Calculated properties

B$_2$Hf$_2$In (#194) by r²SCAN+rVV10 → formation energy from the elements -0.8 eV atom⁻¹
MgCu4Sn (F-43m) by r²SCAN, for the best-conducting or the mean polarisation → photon energy at which the interband ε$_2$ reaches 1 for the best-conducting or the mean polarization 0.61 eV
B$_4$Co$_4$Y (#137) by r2SCAN → bandwidth of hyperbolic dispersion 0.00 eV, CIE 1976 a,b chroma 7, perceptual lightness L* 81, a* -2, CIE b* 6, smallest principal value of ħω_p 1.42 eV
Ag$_2$SrTl (#63) by r2SCAN → formation energy from the elements -0.2 eV atom⁻¹
Na$_2$Pt (#191) by r2SCAN → mean atomic volume 19 Å3/atom
MoNiP$_2$ (#194) by r2SCAN → net transport spin polarization along the majority-spin direction 0.0 %, smallest principal plasma frequency 3.34 eV, largest principal value of the plasma frequency tensor 3.51 eV, resistivity scaling figure of merit ρ$_0$ × λ 20.8 10⁻¹⁶ Ω m², (ρλ)_min (best transport axis) 20.1 10⁻¹⁶ Ω m², resistivity × electron MFP, worst axis 21.2 10⁻¹⁶ Ω m²
B$_2$O$_{12}$Rb$_3$Ta$_3$ (#189) by HSE06 → theoretical minimum vertical gap between the valence and conduction bands 4.37 eV, theoretical band gap with SOC 4.14 eV
NaNbSe2 (P63/mmc) by r²SCAN+rVV10 → calculated density 5.64 g/cm3, energy relative to the most stable decomposition products -41 meV per atom, E$_{coh}$ 4.53 eV atom⁻¹
AcH$_3$Pd (#221) by r2SCAN → total magnetic moment per atom 0.0 μ_B/atom
C$_2$CdN$_2$O$_2$ (#164) by rev-vdW-DF2 → formation energy from the elements -0.5 eV atom⁻¹
BaGe$_4$Rh$_2$S$_6$ (#61) by r2SCAN → electron large-polaron effective mass 0.614 mₑ, hole large-polaron effective mass 0.753 mₑ, Fröhlich coupling constant for electrons 0.69, E$_b$ of the large electron polaron 19.4 meV, Fröhlich coupling constant for holes 0.86, Fröhlich polaron binding energy for holes 24.0 meV
CuKSe$_3$Sn (#17) by HSE06 → total magnetic moment per atom 0.0 μ_B/atom
Pb$_2$Pd$_3$S$_2$ (#166) by PBEsol → ratio of the resistivity along the least conductive direction to that along the most conductive 1.70, ρ$_{el}$-ph (T = 300 K, lowest-resistivity direction) 63.83 μΩ·cm, resistivity of a square wire of width 8 nm at 300 K 137.7 μΩ·cm, τ$_{Drude}$(300 K) 13.5 fs, plasma frequency (PBEsol) 2.03 eV, phonon-limited electrical resistivity at 77 K from the Ziman formula 18.26 μΩ·cm
O$_3$SnTi (#148) by r2SCAN → electron band mass 1.76 mₑ
BiNbO$_6$Ra$_2$ (#148) by r2SCAN → highest hole effective mass in any crystal direction 0.40 mₑ, vertical energy spacing from the valence band edge to the next band below 1.74 eV, minimum interband spacing to the next-higher band over near-edge electron states 0.10 eV, minimum VB1–VB2 splitting over states near the VBM 1.55 eV
As$_2$Ba$_2$CuLi (#51) by r2SCAN → formation energy from the elements -1.0 eV atom⁻¹
BCs$_2$NaP$_2$ (#12) by DD-r²SCANH with spin-orbit coupling → theoretical band gap 3.2 eV
AuBaGePt$_2$ (#99) by r2SCAN → formation energy from the elements -0.7 eV atom⁻¹
CaS$_4$Sb$_2$ (#166) by r²SCAN+rVV10 (remark: or more) → electron effective mass in the heaviest direction 50 mₑ
SrZrWN3 (P3m1), wavelength: 633, thickness: 10 by PBEsol, for the best-conducting or the mean polarisation → first plasmon energy E$_p$ (best-conducting or mean polarisation) 13.88 eV, photon energy at which the interband ε$_2$ reaches 1 for the best-conducting or the mean polarization 0.39 eV
NiPtGe (P4/nmm) by r2SCAN → formation energy from the elements -0.4 eV atom⁻¹
half-Heusler BiPdY by HSE06 → theoretical minimum vertical gap between the valence and conduction bands 0.42 eV; vs experimental value: band gap 0.1 eV (4.6 K, scanning tunnelling spectroscopy)
GaNSm$_3$ (#221) by r2SCAN (remark: 4f moments left out) → total magnetic moment per atom 0.0 μ_B/atom
As$_3$PdRbTh$_2$ (#187) by r²SCAN+rVV10 → total magnetic moment per atom 0.0 μ_B/atom